Computed values

CaPbGeO5 (C2/c) was studied in DFT (r2SCAN), where its r2SCAN gap without the coupling equals 2.04 eV.
Within DFT (r2SCAN), trigonal BiHfSbO₆ (P3̄1c, #163) is found to have a r2SCAN gap without the coupling of 2.72 eV.
tetragonal Cs₄PoSe (P4/mmm, #123) was studied in DFT (r2SCAN), where its r2SCAN gap without the coupling equals 1.95 eV.
Within DFT (r2SCAN), tetragonal ordered RbBr₀.₈Cl₀.₂ (I4/mmm, #139) is found to have a r2SCAN gap without the coupling of 5.01 eV.
Within DFT (r2SCAN), monoclinic ordered FeAs₁.₅P₀.₅ (Pm, #6) is found to have a r2SCAN gap without the coupling of 0.46 eV.
Within DFT (r2SCAN), LiNbFeSi (F-43m) is found to have a r2SCAN gap without the coupling of 0.71 eV.
Within DFT (r2SCAN), monoclinic CdC₄O₄·2H₂O (P2₁/c, #14) is found to have a r2SCAN gap without the coupling of 3.13 eV.
trigonal TlScGeCl₆ (P312, #149) was studied in DFT (r2SCAN), where its r2SCAN gap without the coupling equals 3.20 eV.
triclinic C₇H₁₄N₄OS (P1̄, #2) was studied in DFT (r2SCAN), where its r2SCAN gap without the coupling equals 2.78 eV.
Within DFT (r2SCAN), monoclinic Ca₂CdTeO₆ (P2₁/c, #14) is found to have a r2SCAN gap without the coupling of 2.79 eV. When it is measured, the band gap is 3.9 eV (powder, diffuse reflectance).
cubic SrHfF₆ (Fm3̄m, #225) was studied in DFT (r2SCAN), where its r2SCAN gap without the coupling equals 8.05 eV.
monoclinic CsVOCl₄ (C2, #5) was studied in DFT (r2SCAN), where its r2SCAN gap without the coupling equals 1.46 eV.